| formula | symmetry | case | functional | remark | result | experimental value |
|---|---|---|---|---|---|---|
| bcc gold | - | - | EAM (force field) | - | mean atomic volume 17.0 Å³ per atom | Au (Fm-3m): volume = 16.88 Å³/atom (293 K, diffraction) |
| orthorhombic BaCaTi2O6 | #44 | - | HSE06 | - | calculated energy gap 3.80 eV | - |
| rock-salt mercuric oxide | #225 | - | LDA | - | E_f -0.68 eV atom⁻¹ | HgO (Pnma): formation enthalpy = -21.5 kcal/mol (calorimetry) |
| rhombohedral LiPO2 | #166 | - | HSE06@PBE | - | calculated energy gap 1.68 eV | - |
| W2MoReTe8 | Pm | +1.6% uniaxial strain along [100] | r²SCAN | - | calculated energy gap 0.00 eV | - |
| CdZn3O4 | Cm | +3.6% biaxial strain in the (001) plane, other dimensions held | PBE0@PBE | - | calculated minimum direct band gap 2.540 eV | CdZn3O4 (alloy, P63mc): band gap = 2.46 eV (film, near-band-edge luminescence) |
| orthorhombic CdHgZnS3 | #44 | +6.75% shear strain between [001] and [100] | HSE06@PBE | - | calculated energy gap 1.68 eV | - |
| orthorhombic MnFe2Co | #65 | - | rVV10 | - | magnetic moment 1.70 Bohr magnetons per atom | - |
| tetragonal K3ZnH5 | #140 | -0.75% biaxial strain in the (100) plane | PET-OMat-S (machine-learned potential) | - | energy relative to the unstrained structure 0.211 meV per atom; average in-plane stress (tensile positive) -0.258 GPa | - |
| tetragonal ordered CdSe0.8Te0.2 | #119 | - | Stillinger-Weber (force field) | - | mean atomic volume 28.9 Å³ per atom | - |
| monoclinic CuGaSiO4 | #9 | -1% biaxial strain in the (001) plane | r²SCAN+D4 | doubtful | reciprocal of the direction-averaged inverse hole effective mass 7.892 mₑ | - |
| rhombohedral PbMgSSe | #160 | at 6 GPa | PBE | - | lattice parameter along the a axis 3.976 Å; cell length c 21.89 Å; density 5.694 g/cm³; mean distance to the closest neighbouring atom 2.501 Å; smallest first-neighbour distance of selenium 2.529 Å; longest Se bond length in the first coordination shell 2.529 Å | - |
| tetragonal tungsten trisulfide | #130 | - | HSE06 | - | calculated energy gap 1.38 eV | - |
| monoclinic Ru3RhCo2Al6 | #8 | - | PBEsol | - | lattice parameter along the a axis 8.308 Å; unit-cell edge length b 5.845 Å; cell length c 6.565 Å; density 7.544 g/cm³; mean distance to the closest neighbouring atom 2.505 Å; lattice angle β of the conventional cell 108.7 ° | - |
| CuSnO2 | P4mm | - | optB88-vdW | doubtful: it relaxed to a cell whose proportions differ from the given one's by over 8% | mean atomic volume 15.4 Å³ per atom | - |
| monoclinic AuGaSe2 | #12 | - | PET-MAD-S 1.6 (machine-learned potential) | doubtful: it relaxed to a cell whose proportions differ from the given one's by over 8% | E_f -0.21 eV atom⁻¹ | - |
| C14 HfFe2 | - | - | PET-OMat-S (machine-learned potential) | - | E_f -0.30 eV atom⁻¹ | - |
| ScGa2AlO6 | R-3 | R-3 order with 100% unlike pairs | PBEsol | doubtful: it includes the strain energy of another functional's geometry | total energy with respect to the R3-ordered phase 12.57 meV per atom | - |
| Si | I-43m | at 2 GPa | SCC-DFTB (tight binding) | - | mean atomic volume 21.9 Å³ per atom | Si (Fd-3m) at ambient pressure: volume = 20.02 Å³/atom (298 K, diffraction) |
| cubic CaIn | #221 | -1% uniaxial strain along [111] | r²SCAN | - | mean density of states in a window of roughly ±0.2 eV centred on E_F 0.442 states/eV per atom; Fermi velocity averaged over the Fermi surface 9.588 10⁵ m/s; energy relative to the unstrained structure 0.824 meV per atom; σ_uniaxial (tensile > 0) -0.900 GPa | - |
| orthorhombic barium germanate | #38 | - | PBEsol | - | density 6.149 g/cm³; mean distance to the closest neighbouring atom 1.964 Å; lattice parameter along the a axis 3.435 Å; unit-cell edge length b 6.279 Å; mean distance d_avg of the 4 nearest atoms from the Ge site 1.811 Å | BaGeO3 (hexagonal): density = 4.73 g/cm³ |
| monoclinic tin dioxide | #5 | -1% biaxial strain in the (001) plane | PET-OMAD-S (machine-learned potential) | - | energy relative to the unstrained structure 0.506 meV per atom; average in-plane stress (tensile positive) -0.290 GPa | - |
| rhombohedral InGaO3 | #155 | - | PBEsol | - | E_f -1.84 eV atom⁻¹ | - |
| hexagonal ordered Ge0.5Sn0.5O2 | #186 | - | SevenNet-0+D3(BJ) (machine-learned potential) | - | E_f -1.39 eV atom⁻¹ | - |